First-principles data

Within MACE-MPA-0 (machine-learned potential), YGaN2 (space group P4/mmm) is found to have a shear modulus (Hill average) of 87.16 GPa, a Young's modulus (Hill average) of 220.8 GPa, an elastic constant C11 of 309.6 GPa, an elastic constant C12 of 66.60 GPa, an elastic constant C13 of 99.28 GPa and an elastic constant C33 of 271.4 GPa.
ordered Ga0.75Al0.25P0.5As0.5 (space group P-4m2) was studied in SevenNet-l3i5 (machine-learned potential), where its shear modulus (Hill average) equals 35.32 GPa, its Young's modulus (Hill average) equals 90.39 GPa, its elastic constant C11 equals 123.0 GPa, its elastic constant C12 equals 27.25 GPa, its elastic constant C13 equals 53.04 GPa and its elastic constant C33 equals 103.2 GPa.
InP (space group R-3m) was studied in r²SCAN+D3(BJ)+SOC, where its shear modulus (Hill average) equals 34.18 GPa, its Young's modulus (Hill average) equals 86.94 GPa, its elastic constant C11 equals 111.6 GPa, its elastic constant C12 equals 40.48 GPa and its elastic constant C13 equals 29.27 GPa. Experiment gives InP (F-43m) a shear modulus of 34.3 GPa (isotropic average of measured elastic constants) and a Young's modulus of 89 GPa.
Ta5NbN3 (space group Cm) was studied in MACE-MPA-0 (machine-learned potential), where its shear modulus (Hill average) equals 104.2 GPa, its Young's modulus (Hill average) equals 280.0 GPa, its Poisson's ratio (Hill average) equals 0.344, its longitudinal speed of sound in a polycrystal equals 5.570 km/s, its transverse speed of sound in a polycrystal equals 2.718 km/s and its elastic Debye temperature equals 380.8 K.
Within PET-OMat-S (machine-learned potential), FeCoPtNi (space group Pmmm) is found to have a shear modulus (Hill average) of 96.23 GPa, a Young's modulus (Hill average) of 244.7 GPa, a Poisson's ratio (Hill average) of 0.271, a longitudinal speed of sound in a polycrystal of 4.983 km/s, a transverse speed of sound in a polycrystal of 2.792 km/s and an elastic Debye temperature of 399.8 K.
Within PET-OMAD-S (machine-learned potential), pyrite-type ZnSe2 (space group Pa-3) is found to have a shear modulus (Hill average) of 30.73 GPa, a Young's modulus (Hill average) of 79.25 GPa, an elastic constant C11 of 93.03 GPa, an elastic constant C12 of 47.62 GPa and an elastic constant C44 of 37.63 GPa.
Within SevenNet-0 (machine-learned potential), Ru2CoNiSi8 (space group R-3m) is found to have a shear modulus (Hill average) of 4.82 GPa, a Young's modulus (Hill average) of 14.32 GPa, an elastic constant C11 of 148.3 GPa, an elastic constant C12 of 141.5 GPa, an elastic constant C13 of 149.9 GPa and an elastic constant C33 of 203.4 GPa.
Within PET-OMat-S (machine-learned potential), CrTi6C4Ge (space group P-6m2) is found to have a shear modulus (Hill average) of 104.4 GPa, a Young's modulus (Hill average) of 265.3 GPa, an elastic constant C11 of 344.9 GPa, an elastic constant C12 of 118.6 GPa, an elastic constant C13 of 114.2 GPa and an elastic constant C33 of 348.4 GPa.